Computed values

We ran BEEF-vdW on hexagonal Lu-Cd compound LuCd2 [No. 191] and found that its mean density of states in a window of roughly ±0.2 eV centred on E_F is 0.633 states/eV per atom and its mean Fermi speed is 6.424 10⁵ m/s. When gamma-Si3N4 [Fd-3m] (+2% biaxial strain in the (111) plane) is calculated with MACE-MPA-0 (machine-learned potential), the minimum optical phonon frequency ω_min at the Γ point (imaginary modes negative) is 291.7 cm^-1. When MgIr2 [Fd-3m] is calculated with PBEsol, the orientationally averaged unscreened plasma frequency is 3.815 eV, the mean ρ_0 × λ over crystal directions is 11.19 10⁻¹⁶ Ω m², the Hill-averaged Poisson ratio is 0.355, the longitudinal wave velocity of the polycrystalline aggregate is 4.653 km s⁻¹, the shear sound speed (polycrystalline) is 2.208 km s⁻¹ and the θ_D from the mean sound velocity is 292.4 K. When K2NiF4-type ZrBa2O4 (uniaxial [100] strain of -1%) is calculated with rigid-ion Morse (force field), the strain energy per atom is 1.363 meV atom⁻¹ and the longitudinal stress in uniaxial tension (+) or compression (−) is -2.600 GPa. When Al3As2Sb [P3m1] is calculated with PBEsol, the mean atomic volume is 25.0 Å3/atom. We ran LDA (VWN) on cubic Ir-Ni compound IrNi7 [No. 225] and found that its mean density of states in a window of roughly ±0.2 eV centred on E_F is 1.881 states/eV per atom, its electron spin polarization in an energy window around E_F is -45.71 % and its maximum spin magnetic moment on a single atom is 0.775 μ_B. When orthorhombic Au2GeSSe2 [No. 36] is calculated with PBEsol (remark: without LO-TO splitting), the highest optical phonon frequency at Γ is 375 cm^-1. We ran LDA on beta-TaNO [No. 14] ((001) biaxial strain, ε = +2%) and found that its mean atomic volume is 10.7 Å3/atom. As measured, unstrained TaNO (P21/c) has a volume of 10.76 Å³/atom (diffraction). When tetragonal SnGeSi4 [No. 119] (ε_biax = -2.25% in the (001) plane, all other strains zero) is calculated with PET-OMat-S (machine-learned potential), the strain energy per atom is 12.69 meV atom⁻¹ and the mean in-plane normal stress in the tension-positive convention is -4.075 GPa. When hexagonal Sb2Te [No. 164] (uniaxial [1-100] strain of +1.6%) is calculated with r2SCAN, the computed bandgap energy is 0.00 eV. When α-Ti [No. 194] (uniaxial [11-20] strain of -0.5%) is calculated with LDA (remark: without LO-TO splitting), the highest optical phonon frequency at Γ is 209 cm^-1. When trigonal Zr4HfS3Se7 [No. 156] (uniaxial [11-20] strain of +2%) is calculated with r2SCAN+D3(BJ), the a-axis lattice constant is 3.753 Å, the lattice parameter c is 30.28 Å, the ρ is 5.297 g/cm³, the mean distance to the closest neighbouring atom is 2.629 Å, the shortest bond length from Hf to its first coordination sphere is 2.661 Å and the distance from Hf to its farthest first-shell neighbor is 2.679 Å. We ran r2SCAN on monoclinic SnGe5S2Te4 [No. 8] (uniaxial [100] strain of +1%) and found that its distance from Te to its farthest first-shell neighbor is 3.481 Å and its average transverse strain is -0.076 %. We ran PBEsol on tetragonal Sr-Zn-Au compound Sr4ZnAu [No. 123] and found that its mean density of states in a window of roughly ±0.4 eV centred on E_F is 1.117 states/eV per atom. When cubic AgNa3Cl3Br [No. 221] is calculated with SevenNet-0 (machine-learned potential), the ΔE_f is -1.49 eV atom⁻¹. When tetragonal copper indium aluminum telluride Cu2InAlTe4 [No. 121] is calculated with r2SCAN (remark: without LO-TO splitting), the highest optical phonon frequency at Γ is 326 cm^-1. We ran WC on Ta4Au [I4/m] and found that its mean density of states in a window of roughly ±0.4 eV centred on E_F is 0.875 states/eV per atom. We ran rev-vdW-DF2 on orthorhombic lutetium molybdenum nitride LuMoN3 [No. 40] and found that its direction-averaged hole mass m_h (harmonic mean) is 0.752 m_0. When hexagonal yttrium indium copper oxide YInCu2O4 [No. 187] (superlattice with a 2 + 2 repeat) is calculated with HSE06, the computed bandgap energy is 1.79 eV. When monoclinic Pt-Au compound PtAu2 [No. 12] is calculated with SevenNet-l3i5 (machine-learned potential), the minimum optical phonon frequency ω_min at the Γ point (imaginary modes negative) is 55.29 cm^-1. When monoclinic cesium rubidium bromide CsRb3Br8 [No. 8] is calculated with r2SCAN, the computed minimum vertical band gap is 2.176 eV. We ran r2SCAN on rhombohedral Zn3Cd4S5Te2 [No. 160] (ε_biax = +1% in the (0001) plane, all other strains zero) (remark: doubtful: the gap is so narrow that the bands may be crossed or inverted) and found that its computed bandgap energy is 0.08 eV. When monoclinic Cd2Si2P3Sb [No. 5] is calculated with r2SCAN (remark: doubtful), the total (electronic + ionic) dielectric constant is 13.5. We ran HLE17 on tetragonal scandium aluminum antimonide ScAl4Sb5 [No. 82] (remark: doubtful) and found that its CBM effective mass is 0.94 m_0.